Calculated properties

| compound | space group | system | theory | result | lab value |
|---|---|---|---|---|---|
| spinel Ni2CoO4 | Fd-3m, No. 227 | - | r2SCAN meta-GGA | enthalpy of formation -1.23 eV atom⁻¹ | - |
| ZnFeCl4 | R-3m, No. 166 | - | r2SCAN+U+rVV10 | density 3.43 g/cm³; decomposition energy (negative if stable) 9 meV per atom | - |
| CsCr5S8 | C2/m, No. 12 | - | DFT (PBE) | total magnetic moment per atom 0.00 Bohr magnetons per atom | - |
| KBiCrOsO6 | R3, No. 146 | - | r2SCAN+U | site magnetic moment (max.) 2.31 Bohr magnetons; net magnetization 0.00 T; energy of the lowest non-ferromagnetic order relative to the ferromagnetic state -135 meV per magnetic atom | - |
| Rb2GeO3 | C2/c | - | r2SCAN+U | mean atomic volume 16.9 Å³/atom | Rb2GeO3 (P21/c): volume = 19.72 Å³/atom (diffraction) |
| ordered Hf0.5Zr0.5O2 | I4_1md, No. 109 | - | r2SCANh | calculated E_g 5.26 eV | - |
| HgNb2CTe2 | P-3m1 | - | r2SCAN meta-GGA | shear modulus 21 GPa; elastic modulus (E) 54 GPa | - |
| Tl2SeO4 | Pnma, No. 62 | - | HSE06 hybrid DFT | total magnetic moment per atom 0.00 Bohr magnetons per atom | - |
| La2CdSe4 | I-42d | - | r2SCAN meta-GGA | calculated E_g 1.61 eV | - |
| MgSnF6 | Fm-3m, No. 225 | - | r2SCAN+rVV10 | density 3.52 g/cm³; decomposition energy (negative if stable) 25 meV per atom; cohesive energy of the solid 4.51 eV atom⁻¹ | - |
| α-CsCl | Pm-3m | start: r²SCAN | GW (G0W0 from r2SCAN) | calculated E_g 8.40 eV | band gap = 8.1 eV |
| Ag2HgO2 | C2/m | - | r2SCAN+rVV10 | total magnetic moment per atom 0.00 Bohr magnetons per atom | - |
| TaSe4 | C2/m, No. 12 | - | r2SCAN+rVV10 | mean atomic volume 25.2 Å³/atom | - |
| La2Cu2O5 | I4_1/amd, No. 141 | - | r2SCAN meta-GGA | maximum altermagnetic spin splitting 0.14 eV; average altermagnetic spin splitting 0.027 eV; energy of the lowest non-altermagnetic order relative to the lowest altermagnetic order 13.0 meV per magnetic atom | - |
| Ba3Lu2O5Cl2 | I4/mmm, No. 139 | - | HSE06+D3 | calculated smallest direct band-gap energy E_g,dir 5.11 eV; density 6.68 g/cm³; decomposition energy (negative if stable) -9 meV per atom | - |
| Li3Fe2(PO4)3 | R-3 | - | r2SCAN+U | mean atomic volume 11.3 Å³/atom | volume = 11.21 Å³/atom (diffraction) |
| Rh4CuAl3 | Pmmm | - | r2SCAN meta-GGA | total magnetic moment per atom 0.00 Bohr magnetons per atom | - |
| GeAs2Te4 | R3m, No. 160 | - | vdW-DF3-opt2 | mean atomic volume 27.1 Å³/atom | - |
| double perovskite Ba2LuNbO6 | - | - | r2SCANh | mean atomic volume 14.7 Å³/atom | - |
| MnThI6 | R3, No. 146 | - | r2SCAN+U+rVV10 | calculated E_g 3.06 eV | - |
| Si2H2S3 | P-42_1c, No. 114 | - | r2SCAN+D4 | total magnetic moment per atom 0.00 Bohr magnetons per atom | - |
| Cs5CuO2S | P4/mmm, No. 123 | - | r2SCAN+rVV10 | mean atomic volume 34.5 Å³/atom | - |
| LiNbO3 | I4/m, No. 87 | - | HSE06 hybrid DFT | calculated smallest direct band-gap energy E_g,dir 5.78 eV | LiNbO3 (R3c): smallest direct gap = 4.12 eV (optical absorption) |
| antifluorite K2S | - | - | HSE06's gap, shifted by Allen-Heine-Cardona theory (PBEsol) and a learned potential's expansion (of a structure that only it relaxed) | calculated band gap at room temperature 2.89 eV | - |
| Ba3I5Cl | P2/m | - | DFT (PBE) | enthalpy of formation -1.94 eV atom⁻¹ | - |
| NaBeH3 | Pna21 | - | HSE06 hybrid DFT | calculated smallest direct band-gap energy E_g,dir 6.44 eV | - |
| Rb2GeBr6 | Fm-3m, No. 225 | - | r2SCAN+rVV10 | calculated E_g 0.87 eV | - |
| Li3SbO4 | I4/mmm | - | r2SCAN meta-GGA | enthalpy of formation -1.97 eV atom⁻¹ | - |
| RbMn3AlO8 | R-3m, No. 166 | - | r2SCAN+rVV10 | shear modulus 37 GPa; elastic modulus (E) 94 GPa | - |
| Ta4Pt5Si3 | Pm, No. 6 | - | DFT (PBE) | density 15.61 g/cm³; decomposition energy (negative if stable) 73 meV per atom; cohesive energy of the solid 6.80 eV atom⁻¹; DOS(E_F) 0.43 per eV per atom | - |
| ScFeC2 | P4/nmm, No. 129 | - | r2SCAN meta-GGA | density 5.00 g/cm³; decomposition energy (negative if stable) 38 meV per atom; cohesive energy of the solid 6.27 eV atom⁻¹; DOS(E_F) 0.27 per eV per atom | - |
| FePd2Te2 | P2_1/m, No. 11 | - | r2SCAN meta-GGA | site magnetic moment (max.) 3.06 Bohr magnetons; net magnetization 0.35 T; magnitude of the spin polarization at the Fermi level 0.0 %; energy of the lowest non-ferromagnetic order relative to the ferromagnetic state 7 meV per magnetic atom | - |